DFT results

## RhAsSe [Pca2$_{1}$], fixed RhAsS cell
hybrid DFT (HSE06) results
calculated electronic band gap: 1.6 eV

## ScHfIrCu [F$\bar{4}$3m]
rSCAN results
calculated electronic band gap: 0.0 eV

## monoclinic LiAgLuBiTe₄ [P2/m, monoclinic]
DFT-LDA results
calculated electronic band gap: 0.0 eV

## BaSr$_{2}$CaSe$_{4}$ [Cmmm]
hybrid DFT (HSE06) results
calculated electronic band gap: 2.9 eV

## CsZnTlF$_{4}$ [I4mm]
DSH results
calculated electronic band gap: 7.4 eV

## CaAu$_{3}$SnGe [P$\bar{6}$m2]
hybrid DFT (HSE06) results
calculated electronic band gap: 0.0 eV

## HfRhBi [F-43m]
B3PW91 results
calculated electronic band gap: 1.1 eV

## Zn$_{2}$Sn$_{2}$BiP$_{2}$As [C2]
DFT (r2SCAN) results
calculated electronic band gap: 0.2 eV

## TaPd$_{2}$Ni [P4/mmm]
r²SCAN-L results
calculated electronic band gap: 0.0 eV

## TiNi$_{2}$Cu [I$\bar{4}$m2]
hybrid DFT (HSE06) results
calculated electronic band gap: 0.0 eV

## Au$_{2}$Ge$_{2}$BiSb [Pm]
HSEsol results
remark: doubtful: it relaxed to a cell whose proportions differ from the given one's by over 8%
calculated electronic band gap: 0.0 eV

## Ga$_{5}$P$_{3}$AsSb [R3m]
GW (G0W0@r²SCAN) results
calculated electronic band gap: 0.8 eV

## OsSi$_{4}$P$_{4}$ [P1], uniaxial strain ∥ [010]: -1.5%
HISS results
calculated electronic band gap: 2.4 eV

## SrLa2PbO6 [R-3], on the lattice of SrLa2SnO6
r²SCAN+rVV10 results
calculated electronic band gap: 3.5 eV

## B7AlN8 [P3m1]
SCAN0 results
calculated electronic band gap: 5.7 eV

## BaAl$_{2}$O$_{4}$ [Ama2]
DD-RSH-CAM results
calculated electronic band gap: 7.8 eV
experimental value: BaAl2O4 (P63): optical gap = 6.5 eV (roughly, at 10 K, by ultraviolet excitation spectroscopy, on a powder)